DFT results

formula & symmetry & case & theory & result & measured \\
\hline
Y$_3$Sc$_2$InN$_6$ & P4/mmm & - & r2SCAN meta-GGA & electron effective mass 0.27 m_e & - \\
MgSbS$_2$Br & C2/m & - & PET-OMat-S (machine-learned potential) & volume 24.3 Å³/atom & - \\
ZnSc$_2$InN & P4/mmm & - & DFT (PBEsol) & density of states within about 0.2 eV of the Fermi level 0.355 states/eV per atom; shear modulus (Hill average) 67.34 GPa; Young's modulus (Hill average) 166.8 GPa; elastic constant C11 232.6 GPa; elastic constant C12 48.48 GPa; elastic constant C13 73.57 GPa & - \\
HfIrCu & Cmcm & -0.8% biaxial strain in the (010) plane & HSE12+SOC & calculated band gap 0.00 eV & - \\
scheelite-type BaWO$_4$ & - & (001) in-plane biaxial strain of +3% & DFT (PBEsol) & energy relative to the unstrained cell 9.180 meV/atom; mean in-plane stress, positive in tension 2.817 GPa & - \\
Li$_2$BaSe$_2$ & I4/mmm & - & r2SCAN meta-GGA & volume 23.0 Å³/atom & - \\
MgZn$_2$O$_3$ & I4/mmm & under biaxial strain of +1.6% in the (001) plane, other dimensions fixed & HSE06 hybrid DFT & calculated band gap 3.18 eV & MgZn2O3 (alloy, P63mc): band gap 3.99 eV (film, optical transmission) \\
Sc$_2$NbVO$_7$ & Cm & - & SOGGA & volume 13.2 Å³/atom & - \\